Simulation summary

According to DFT-PBE, Ni3Cd4Sn3 in Im-3m has a volume per atom of 19.7 Å^3/atom.

At the DFT-r2SCAN level, Ti3SrBa2O9 in P4/mmm (under uniaxial strain of -4.5% in the [100] direction) shows a volume per atom of 12.3 Å^3/atom.

At the DFT-PBE level, Hf2ZrVN4 in Pmm2 (remark: doubtful) shows a volume per atom of 11.2 Å^3/atom.

Experiment gives TiBaO3 (R3m) a volume of 12.84 Å³/atom (diffraction). At the rigid-ion Morse (force field) level, rhombohedral TiBaO3 (remark: doubtful) shows a volume per atom of 12.8 Å^3/atom.

At the EAM (force field) level, ordered W0.5Mo0.5Co3 in P-6m2 (under uniaxial strain of +1% in the [0001] direction) shows a volume per atom of 12.2 Å^3/atom.

According to DFT (LDA), YLiNCl in R3m has a volume per atom of 15.4 Å^3/atom.

According to DFT-PBE, cubic GaSb has a volume per atom of 30.0 Å^3/atom.

In the lab, SrTiO3 (Pm-3m) shows a volume of 11.91 Å³/atom (diffraction). According to DFT-PBEsol, SrTiO3 in Amm2 has a volume per atom of 11.8 Å^3/atom.